- Pd3Nb2Se8 (space group Pbam): DFT (PBEsol) longest distance from Pd to its first shell of neighbours 2.555 Å
- 19H-SiC, (10-10) biaxial strain, ε_∥ = +1%, ε_⊥ = 0: SevenNet-0 (machine-learned potential) energy relative to the unstrained cell 3.194 meV/atom, mean in-plane stress, positive in tension 4.774 GPa
- PbGe2C (space group R3m), ε_biax = +0.8% in the (11-20) plane: LAK density of states within about 0.2 eV of the Fermi level 0.073 states/eV per atom
- ordered Hf0.5Ti0.5O2 (space group Pmn21), under 5 GPa: DFT (PBE) longest distance from Hf to its first shell of neighbours 2.092 Å, change in volume -2.260 %
- WP2 (space group P63/mmc): DFT (r2SCAN) volume 17 Å³ per atom; vs expt.: WP2 (Cmc21): volume 14.64 Å³/atom (diffraction)
- W2MoO9 (space group Cmmm): DFT (PBEsol) volume 15 Å³ per atom
- KHF2 (space group I4/mcm): HSE06@PBE computed band gap 9.8 eV
- AuCu3As2 (space group P-4m2): DFT (LDA) computed band gap 0.0 eV
- Cd5Sn (space group R32), -1% biaxial strain in the (0001) plane: DFT (PBEsol) strain normal to the (0001) plane 0.857 %
- ScGaSe2Te (space group R3m): PBE+D3(BJ) volume 24 Å³ per atom
- Hf4AgZnAl6 (space group C2/m): DFT (PBEsol) formation energy -0.4 eV per atom
- CuNbO3 (space group R-3c), under 6 GPa: DFT (LDA) volume 10 Å³ per atom; vs expt.: CuNbO3 (C2/m) at ambient pressure: volume 13.54 Å³/atom (diffraction)
- MnMoN2 (space group P-6m2), +2% biaxial strain in the (11-20) plane: DFT (r2SCAN) magnetic moment 0.0 μB per atom
- MnFeCo2Ni4 (space group Pmm2): MEAM (force field) (remark: without LO-TO splitting) highest zone-center phonon 305 cm⁻¹
- L12 Ni3Fe (space group Pm-3m): DFT (PBEsol) magnetic moment 1.2 μB per atom; vs expt.: saturation moment per atom 1.2 μB (Cu3Au type, 0 K, ordered state)
- Ti2N2O (space group Cmc21): DFT (r2SCAN) volume 16 Å³ per atom
- Y4PO4Cl (space group C2/m): SevenNet-l3i5 (machine-learned potential) formation energy -2.9 eV per atom
- CaMg2Bi2 (space group P-3m1), +1% uniaxial strain along [1-100]: DFT (PBEsol) mean transverse strain -0.264 %
- ordered MoS0.5Se0.5Te (space group P3m1): PBE+D2 computed smallest direct gap 0.373 eV
- KCoNiIn9 (space group P-6m2), ε_biax = +2.4% in the (10-10) plane: DFT (PBEsol) (remark: doubtful: the k-mesh, or the interpolation on it, may be too coarse) density of states within about 0.4 eV of the Fermi level 0.350 states/eV per atom
- ZrTiSe2Te2, sheet, +1.5% biaxial strain in its plane: DFT (r2SCAN) mean in-plane stress, positive in tension 1.026 N/m
- ordered HgSe0.2Te0.8 (space group Imm2): PET-OMat-S (machine-learned potential) shear modulus (Hill average) 13.80 GPa, Young's modulus (Hill average) 36.26 GPa, Poisson's ratio (Hill average) 0.314, longitudinal speed of sound in a polycrystal 2.618 km/s, transverse speed of sound in a polycrystal 1.365 km/s, elastic Debye temperature 138.1 K
- rutile GeO2, [100] axis strained uniaxially by -1%: rigid-ion Morse (force field) energy relative to the unstrained cell 0.992 meV/atom, uniaxial stress, positive in tension -3.380 GPa
- HfZrCN (space group P4/mmm), under 1.5 GPa: DFT (PBEsol) (remark: without LO-TO splitting) highest zone-center phonon 554 cm⁻¹